Task: estimate the TASK result for C₁₆H₁₀CdN₄O₂ [P-1].
Answer: hole conductivity effective mass (directional harmonic mean) 2.637 m_0

Task: estimate the r²SCAN result for ScInN2 [P3m1].
Answer: hole conductivity effective mass (directional harmonic mean) 0.572 m_0

Experiment gives CsPbBr3 (Pnma) a hole mass of 0.24 m_e (single crystal, angle-resolved photoelectron spectroscopy) and a Young's modulus of 15.8 GPa.
Q: What does r²SCAN give for cubic CsPbBr3 [Pm-3m]?
A: The hole conductivity effective mass (directional harmonic mean) is 0.175 m_0, the Voigt–Reuss–Hill shear modulus is 9.26 GPa, the E_Hill is 24.24 GPa, the elastic stiffness coefficient c11 is 49.71 GPa and the elastic stiffness coefficient c12 is 6.88 GPa.

Q: What does rVV10 give for alpha-O [C2/m] (under biaxial strain of -4.5% in the (100) plane, other dimensions fixed) (remark: doubtful: the cells may differ in a second way, such as a distortion that only some of them made, so their differences needn't come from the stated change)?
A: The hole conductivity effective mass (directional harmonic mean) is 3.307 m_0, the energy difference ΔE with respect to the unstrained lattice is 6.605 meV atom⁻¹ and the ⟨σ∥⟩ (tension positive) is -0.865 GPa.

Task: estimate the r²SCAN+rVV10 result for MnN2O2 [P-3m1] (remark: doubtful).
Answer: hole conductivity effective mass (directional harmonic mean) 3.997 m_0

Q: What does LDA give for C₂H₆Cl₅SeTa [Cmc2₁] (+1.12% shear deformation between [001] and [100]) (remark: doubtful: the cell may not be fully relaxed)?
A: The hole conductivity effective mass (directional harmonic mean) is 4.180 m_0.

Task: estimate the rev-vdW-DF2 result for POBr₃ [Pmn2₁] (remark: doubtful).
Answer: hole conductivity effective mass (directional harmonic mean) 1.689 m_0

Task: estimate the LDA result for wurtzite MgTe (+3.6% shear deformation between [1-100] and [11-20]).
Answer: hole conductivity effective mass (directional harmonic mean) 0.483 m_0

Q: What does rev-vdW-DF2 give for Ge₂Bi₂S₅ [P-3m1] (remark: doubtful)?
A: The hole conductivity effective mass (directional harmonic mean) is 0.311 m_0.

Task: estimate the r²SCAN result for MgBeZn₄S₆ [Cm] (uniaxial strain ∥ [100]: +2%).
Answer: hole conductivity effective mass (directional harmonic mean) 0.618 m_0, energy difference ΔE with respect to the unstrained lattice 2.188 meV atom⁻¹ and uniaxial tensile stress (negative in compression) 1.904 GPa

Task: estimate the r²SCAN+D3(BJ) result for α-tetrathiafulvalene (C6H4S4) [P21/c] (at 1.5 GPa).
Answer: hole conductivity effective mass (directional harmonic mean) 1.733 m_0

Task: estimate the r²SCAN result for Pb₃Cd₂S₃Te₂ [R3m].
Answer: hole conductivity effective mass (directional harmonic mean) 0.510 m_0